Simulation summary

Calculations on trigonal GaAl₂P₂As (P3m1) with r²SCAN yield a mean atomic volume of 21.2 A^3/atom.

Calculations on trigonal silver aluminum selenide (P3m1) (uniaxial [11̄00] strain of +0.75%) with PBE0 yield a calculated lowest direct band-gap energy E_dir of 2.689 eV, a strain energy of 0.289 meV/atom and a longitudinal stress in uniaxial tension (+) or compression (−) of 0.574 GPa. Measurements on unstrained AgAlSe2 (I-42d) find a band gap of 2.55 eV.

Calculations on zinc-blende AlAs (F-43m) (+1% biaxial strain in the (111) plane) with PBEsol yield a lowest zone-centre optic mode frequency (negative when imaginary) of 346.3 cm⁻¹, a mean clamped-ion dielectric constant of 9.651, a directionally averaged long-wavelength refractive index of 3.107 and a refractive index difference n_e − n_o of -0.021. In the lab, unstrained AlAs (sphalerite, F-43m) shows an electronic permittivity of 8.16 (extrapolated to high frequency). In the lab, unstrained AlAs (zincblende, F-43m) shows a refractive index of 3.178 (298 K, at band-gap photon energy).

With HSE12s, we obtain for monoclinic niobium pentoxide (C2/m) (uniaxial [001] strain of +3%) a calculated lowest direct band-gap energy E_dir of 4.428 eV. Measurements on unstrained Nb2O5 (orthorhombic, Pbam) find a band gap of 3.5 eV.

With PET-OMat-S (machine-learned potential), we obtain for trigonal Sr₃S₂Se (P3̄m1) a G_Hill of 30.03 GPa, a Young's modulus (Voigt–Reuss–Hill average) of 73.62 GPa, a second-order elastic constant C11 of 82.18 GPa, a second-order elastic constant C12 of 22.96 GPa, a second-order elastic constant C13 of 28.76 GPa and a second-order elastic constant C33 of 77.48 GPa.

Calculations on monoclinic AsSeBr (P2₁/m) with rev-vdW-DF2 yield a lowest zone-centre optic mode frequency (negative when imaginary) of 66.75 cm⁻¹.

Calculations on stannite Cu₂ZnSiTe₄ (I4̄2m) (+1.2% (100) biaxial strain) with HISS+SOC yield a calculated lowest direct band-gap energy E_dir of 1.272 eV, a strain energy of 1.792 meV/atom and an average in-plane stress (tensile positive) of 0.891 GPa. As measured, unstrained Cu2ZnSiTe4 (tetragonal, I-42m) has a band gap of 1.47 eV.

With AM05+SOC, we obtain for tetragonal zirconium monotelluride (P4/nmm) a mean atomic volume of 23.9 A^3/atom. As measured, ZrTe (P-6m2) has a volume of 23.63 Å³/atom (diffraction).

Calculations on rhombohedral Rb₄CdP₂ (R3̄m) with r2SCAN+SOC yield an orientationally averaged effective hole mass (harmonic average) of 2.168 m₀.

With DD-r2SCANH, we obtain for β-bismuth oxide a calculated E_gap of 3.16 eV. Experiment gives Bi2O3 (P-421c) a band gap of 2.58 eV (β, indirect).

Calculations on tetragonal CdZr₂Al (P4/mmm) with BEEF-vdW yield a Debye temperature (elastic) of 320.4 K.

Calculations on tetragonal SrCu₂P (I4̄m2) with PBEsol yield an electrical resistivity at 300 K of 54.5 μΩ cm.